First-principles data

M06-SX predicts that In2AlSbAs2 (space group Cm, no. 8) has an electron effective mass m* of 0.06 m_e.

DFT-r2SCAN gives CaYIr4 (space group F-43m, no. 216) ((001) plane strained biaxially by +1%) a DOS near EF (about ±0.2 eV) of 0.860 states/eV per atom, a ΔE vs. the undeformed cell of 2.764 meV per atom and a direction-averaged in-plane stress σip (positive for tension) of 2.488 GPa.

TM gives Sr4PbO5 (space group I4, no. 79) (remark: doubtful) a hole effective mass (harmonic mean over directions) of 0.752 m_e.

DFT (LDA) gives CdCu2SiSe4 (space group I-42m, no. 121) a wavenumber of the lowest-lying optical phonon at the Brillouin zone centre (negative if imaginary) of 46.28 cm⁻¹.

WC gives indium(I) sulfide (space group P-3m1, no. 164) a DOS near EF (about ±0.2 eV) of 0.298 states/eV per atom and an avg. Fermi velocity vF of 8.382 10⁵ m/s.

PET-MAD-S 1.6 (machine-learned potential) gives BaSrLi (space group I4mm, no. 107) a mean atomic volume of 47.1 Å³ per atom.

DFT-HSE06 predicts that Ru5GeSi4 (space group P4/mmm) (remark: doubtful: it includes the strain energy of another functional's geometry) has a formation energy of -0.75 eV atom⁻¹.

DFT-HSE06 predicts that Mg2NiAu (space group Fm-3m, no. 225) (remark: without LO-TO splitting) has an ω_max(Γ) of 289 cm⁻¹.

When ZrMo2O8 (C2/c) is measured, the volume is 13.00 Å³/atom (diffraction). DFT (LDA) predicts that zirconium molybdate (space group P-3m1, no. 164) has a mean atomic volume of 15.3 Å³ per atom.

DFT (LDA) predicts that LaCuGa2Al (space group I-4m2, no. 119) has a formation energy of -0.55 eV atom⁻¹.

DFT (LDA) gives ordered In0.375Ga0.625Se0.625S0.375 (space group P3m1, no. 156) ((0001) plane strained biaxially by -0.75%) a mean atomic volume of 23.7 Å³ per atom.

SevenNet-l3i5 (machine-learned potential) predicts that Rh2Cu3Al3 (space group P-62m, no. 189) has a formation energy of -0.49 eV atom⁻¹.

HISS gives YRu2SiP (space group I4mm, no. 107) (remark: without LO-TO splitting) an ω_max(Γ) of 439 cm⁻¹.

PET-OMat-S (machine-learned potential) predicts that Ti2Co3Al (space group Cmmm) has a Voigt–Reuss–Hill shear modulus of 78.66 GPa, an aggregate Young's modulus Y (VRH) of 203.2 GPa, a Voigt-Reuss-Hill Poisson ratio ν_VRH of 0.292, an isotropic aggregate VP of 6.414 km s⁻¹, a shear sound speed (polycrystalline) of 3.477 km s⁻¹ and a θD from elastic constants of 494.6 K.

DFT-PBEsol predicts that ordered Cs0.75Li0.25Br (space group Pm-3m, no. 221) has an electron effective mass m* of 0.46 m_e.

DFT-r2SCAN gives ordered ZrI0.5Cl0.5Br2 (space group Pm, no. 6) (remark: doubtful: it includes the strain energy of another functional's geometry) a formation energy of -1.72 eV atom⁻¹.

PET-OMat-S+D3(BJ) (machine-learned potential) gives Sb4Se3 (space group R-3m, no. 166) (under 2 GPa pressure) a wavenumber of the lowest-lying optical phonon at the Brillouin zone centre (negative if imaginary) of 43.10 cm⁻¹.

As measured, MnFeNiGa (F-43m) at ambient pressure has a saturation moment per atom of 0.8625 μB (5 K, SQUID magnetometry). DFT-PBEsol predicts that MnFeNiGa (space group F-43m) (at 5 GPa) has a net magnetization of 1.00 Bohr magnetons per atom.

DFT (LDA) predicts that MgHg2ZnSeTe3 (space group Cm) (remark: doubtful: it includes the strain energy of another functional's geometry) has a ΔE_mix vs. Cm Mg3ZnSeTe3 and Cm Hg3ZnSeTe3 of 2.683 meV per atom.

DFT-r2SCAN predicts that ZrCu2Ga (space group Fm-3m, no. 225) has a mean atomic volume of 14.8 Å³ per atom.

DFT-PBEsol predicts that yttrium oxytelluride (space group I4/mmm, no. 139) ((110) plane strained biaxially by -0.8%) has a lattice strain Δd/d0 of the (110) planes of 0.426 %.

vdW-DF-C09 gives YSc4InN6 (space group P-3m1) (remark: doubtful: it includes the strain energy of another functional's geometry) a formation energy of -1.97 eV atom⁻¹.

When unstrained Ni2B (I4/mcm) is measured, the band gap is 0 eV (metallic, no gap). PBEsol+DMFT gives dinickel boride (space group I4/mcm, no. 140) (under uniaxial strain of -2.4% in the [001] direction) a theoretical electronic band gap of 0.00 eV.

DFT-PBEsol gives ordered Sr0.5Ca0.5Cd2Se3 (space group C2, no. 5) a Voigt–Reuss–Hill shear modulus of 27.58 GPa, an aggregate Young's modulus Y (VRH) of 71.68 GPa, a largest normal-mode wavenumber at the simulation cell's Brillouin-zone center of 205.9 cm⁻¹, a Voigt-Reuss-Hill Poisson ratio ν_VRH of 0.300, an isotropic aggregate VP of 3.992 km s⁻¹ and a shear sound speed (polycrystalline) of 2.135 km s⁻¹.

DFT-r2SCAN gives ordered Hg0.2Cd0.8S0.4Se0.6 (space group R3m, no. 160) a hole effective mass (harmonic mean over directions) of 0.204 m_e.

DFT-r2SCAN gives Ga2AlP2As (space group P-3m1, no. 164) a wavenumber of the lowest-lying optical phonon at the Brillouin zone centre (negative if imaginary) of 44.86 cm⁻¹.

HSE12s gives MgTiPtZn (space group F-43m, no. 216) a mean atomic volume of 15.5 Å³ per atom.

PET-MAD-S 1.6 (machine-learned potential) predicts that Rb5K3S4 (space group Pm) has a B0 of 18 GPa.

optB86b-vdW gives CdI2-type hafnium diselenide ([1-100], [0001] shear strain component = +3%) a wavenumber of the lowest-lying optical phonon at the Brillouin zone centre (negative if imaginary) of 90.90 cm⁻¹.

Measurements on Cu2HgI4 (I-42m) find a band gap of 1.96 eV (film, optical measurement). LAK gives β-Cu2HgI4 (space group I-42m) (+1.5% uniaxial strain along [001]) a theoretical electronic band gap of 1.04 eV.

DFT-PBEsol gives LiRuF6 (space group P312) (+1% biaxial strain in the (11-20) plane) a theoretical electronic band gap of 1.01 eV.

DFT-r2SCAN predicts that LuSc3S4F4 (space group I4mm, no. 107) ((110) biaxial strain, ε∥ = +2.25%, ε⊥ = 0) has a ΔE vs. the undeformed cell of 11.67 meV per atom and a direction-averaged in-plane stress σip (positive for tension) of 5.448 GPa.